First-principles data

Within PBE+D3, a sheet of Li3AlGa2S6 (space group No. 5) (2-layer slab) is found to have a computed band gap of 2.33 eV.
Within r2SCAN, the (11-20) surface of Ga5P4As (space group R3m) (5.8 Å film) is found to have an E_vac − E_VBM of 5.52 eV.
Within PBE, a neutral O interstitial in CsLiSO4 (space group P63) (28-atom cell) is found to have a maximum host-atom displacement of 0.779 Å.
Within PBEsol+D3, HgIn2Te4 (space group No. 5) is found to have a V/N of 33.3 Å3/atom. Experiment gives HgIn2Te4 (I-4) a volume of 33.81 Å³/atom (diffraction).
ScInN2 (space group Amm2) was studied in SCAN, where its computed widest DOS gap near the Fermi level E_F equals 1.239 eV and its computed energy gap between occupied and unoccupied states equals 1.239 eV.
the TiVO4 (100) surface (space group No. 65) (13.0 Å thick film) was studied in AM05, where its density of states within about 0.2 eV of the Fermi energy equals 0.296 states/eV per atom, its spin polarization around the Fermi energy equals 96.22 % and its max. atomic spin moment m_s equals 0.958 μB.
Within PET-MAD-S 1.6 (machine-learned potential), Br at the Se position in famatinite-type Cu3SbSe4 (1/16 substitution) is found to have an energy of substitution of -0.33 eV.
Within r2SCAN, manganese bismuth (space group No. 194) is found to have a density of states within about 0.2 eV of the Fermi energy of 0.389 states/eV per atom, an average Fermi velocity of 6.128 10⁵ m/s, a spin polarization around the Fermi energy of -0.90 % and a max. atomic spin moment m_s of 3.775 μB. Experimentally, it has an ordered moment of 4.18 μB (for Mn, 10 K, neutron powder diffraction).
A sheet of 2H-tungsten disulphide (space group No. 194) (4-layer slab) was studied in HSE06@PBE, where its computed band gap equals 1.64 eV. Experiment gives WS2 (monolayer, P63/mmc) an optical gap of 2.03 eV (monolayer, 8 K, photoluminescence microscopy).
ordered Mg0.5Zn0.5Se (space group No. 156) was studied in PBE+D3, where its conduction-band effective mass equals 0.13 m_e.
the rock-salt niobium monocarbide (001) surface (space group No. 225) (6.7 Å thick film) was studied in optB88-vdW, where its density of states within about 0.2 eV of the Fermi energy equals 0.398 states/eV per atom.
Cl at the S position (site 2 of 3) in 6H-zinc sulphide (space group No. 186) (5.56% Cl doping) was studied in PBEsol, where its cell parameter a equals 3.810 Å, its c lattice constant equals 18.71 Å, its average bond length at the dopant site (4 nearest neighbors) equals 2.519 Å and its volume change per atom equals 2.103 %.
Co2IrPtNi4Si8 (space group No. 6) was studied in PBEsol (remark: doubtful: it includes the strain energy of another functional's geometry), where its enthalpy of mixing ΔH_mix from the P21/m end members CoPtNi2Si4 and CoIrNi2Si4 equals -1.085 meV per atom.
Sn substituting for As (next to 1 As, 2 Ni and 1 Pt) in NiPtAs4 (space group P21/c) (1 in 16) was studied in r2SCAN, where its density of states within about 0.4 eV of the Fermi energy equals 0.233 states/eV per atom.
Ge at the Al position in layered α-lithium aluminum oxide (+1% equibiaxial strain in (0001) ∥ cubic {111}, replacing 1 in every 13) was studied in PBEsol+D3(BJ) (remark: doubtful: it includes the strain energy of another functional's geometry), where its energy of substitution equals 5.84 eV.
Within PBEsol, the ordered Hf0.5Zr0.5C (110) surface (space group No. 123) (7.0 Å thick film) is found to have a surface energy σ of 1.92 J m⁻².